KTlZn2Bi2 (P-3m1) was studied in DFT (r2SCAN) (remark: doubtful), where its lattice parameter c equals 10.26 Å.
RbLiAuBr4 (Pmmm) was studied in MACE-MPA-0 (machine-learned potential) (remark: without LO-TO splitting), where its highest optical phonon frequency at Γ equals 189 1/cm.
Within DFT (PBEsol), Pd3CoPtNi5 (Pm) is found to have a volume per atom of 12 Å³ per atom.
Within TASK, In3AlP2Sb2 (Amm2) is found to have a calculated electronic band gap of 1.0 eV.
C7H4Br2Se (P2_1/m) was studied in rVV10, where its enthalpy of formation equals 0.1 eV per atom.
Ba3V2O8 (R-3m) was studied in DFT (PBEsol), where its volume per atom equals 15 Å³ per atom. In the lab, it shows a volume of 15.70 Å³/atom (diffraction).
Co8Pt3 (C2/m) was studied in SevenNet-0 (machine-learned potential), where its bulk modulus equals 182 GPa.
Within r²SCAN+SOC, Ta4InSnC2 (P-6m2) is found to have a volume per atom of 16 Å³ per atom.
W2Co3Al3 (P4mm) was studied in MACE-MPA-0 (machine-learned potential), where its volume per atom equals 13 Å³ per atom.
Within DFT (r2SCAN), ScRhIn5 (P4/mmm) (+0.5% uniaxial strain along [100]) is found to have a lattice parameter c of 7.290 Å, a density ρ of 7.818 g/cc, an average nearest-neighbor distance ⟨dNN⟩ of 2.851 Å, a smallest first-neighbour distance of indium of 2.732 Å, a longest In–neighbour distance in the first coordination sphere of 3.243 Å and an average transverse strain of -0.120 %.
Within hybrid DFT (HSE06), NpCuAsO (P4/nmm) is found to have a DOS within ~0.2 eV of EF of 0.568 states/eV per atom, a spin polarisation near the Fermi level of 81.03 % and a largest atomic spin magnetic moment of 2.883 μ_B.
SbGa3Se4Te2 (Cm) (+1.6% uniaxial strain along [100], other dimensions held) was studied in DFT (r2SCAN), where its total energy per atom referenced to zero strain equals 1.000 meV/atom and its applied uniaxial stress (σ > 0 for tension) equals 0.741 GPa.
Within DFT (PBEsol), Zn2SiTe4 (I-42m) is found to have a C13 of 28.78 GPa, a C33 of 48.12 GPa, a C44 of 29.62 GPa, a Poisson's ratio (Voigt–Reuss–Hill average) of 0.260, a vL (polycrystal) of 3.278 km/s and a transverse elastic wave velocity in the polycrystal of 1.867 km/s.
Within PBEsol+DMFT, CuCo5 (Cmmm) is found to have a largest paramagnetic-state d-shell local moment at long times of 1.259 μ_B, a largest instantaneous d-shell magnetic moment of 1.734 μ_B and a quasiparticle mass enhancement factor m*/mb of 3.039.
Within hybrid DFT (HSE06), alpha-Zn3P2 (P42/nmc) is found to have an a-axis length of 8.088 Å, a lattice parameter c of 11.40 Å, a density ρ of 4.596 g/cc, an average nearest-neighbor distance ⟨dNN⟩ of 2.363 Å, a smallest first-neighbour distance of phosphorus of 2.332 Å and a longest P–neighbour distance in the first coordination sphere of 2.599 Å. Measurements on it find a = 8.12, c = 11.47 Å (D5_9 type) and a density of 4.55 g/cm³ (288 to 298 K).
Within HSE06+D3(BJ), NbZrSe2Te2 (C2/m) is found to have an enthalpy of formation of -1.0 eV per atom.
TlPS3 (Immm) was studied in DFT (LDA) (remark: doubtful: it relaxed to a cell whose proportions differ from the given one's by over 8%), where its volume per atom equals 22 Å³ per atom. Experimentally, it has a volume of 24.65 Å³/atom (diffraction).
Within DFT (r2SCAN), Sr3TaN3 (Cmcm) is found to have a me* of 0.78 mₑ.
Li2NiPbO4 (P2/m) was studied in DFT (r2SCAN), where its enthalpy of formation equals -1.5 eV per atom.
C3H6MoN2O6 (P2_1/m) was studied in hybrid DFT (HSE06), where its calculated Eg (direct) equals 4.155 eV.
PtB (I41/amd) was studied in MACE-MPA-0 (machine-learned potential) (remark: doubtful: it relaxed to a cell whose proportions differ from the given one's by over 8%), where its enthalpy of formation equals 0.1 eV per atom.
Mg3Sc2O6 (R3m) was studied in LMBJ, where its direction-averaged hole mass mh (harmonic mean) equals 1.886 mₑ.
Within DFT (LDA), C16H11BrO (P1) is found to have a direction-averaged hole mass mh (harmonic mean) of 2.652 mₑ.
BaCuSO (Pmmm) (+0.75% uniaxial strain along [001]) was studied in HSE03+SOC, where its DOS within ~0.2 eV of EF equals 0.255 states/eV per atom, its Fermi-surface average of vF equals 6.039 10⁵ m/s, its total energy per atom referenced to zero strain equals 0.148 meV/atom and its applied uniaxial stress (σ > 0 for tension) equals 0.348 GPa.